{"formula": "VB", "sg": "No. 225", "measured": "VB (Cmcm): volume 9.16 Å³/atom (295 K, diffraction)", "xc": "RPBE", "V/N [Å³ per atom]": 10.0}
{"formula": "ZnSiAs₂", "sg": "No. 160", "xc": "PET-OMat-S (machine-learned potential)", "V/N [Å³ per atom]": 22.6}
{"formula": "ZrHfSrEuO₆", "sg": "No. 216", "xc": "PET-OMat-S (machine-learned potential)", "V/N [Å³ per atom]": 14.3}
{"formula": "Al₂YLaO₆", "sg": "No. 121", "case": "-1.5% uniaxial strain along [001]", "xc": "PBEsol", "V/N [Å³ per atom]": 10.4}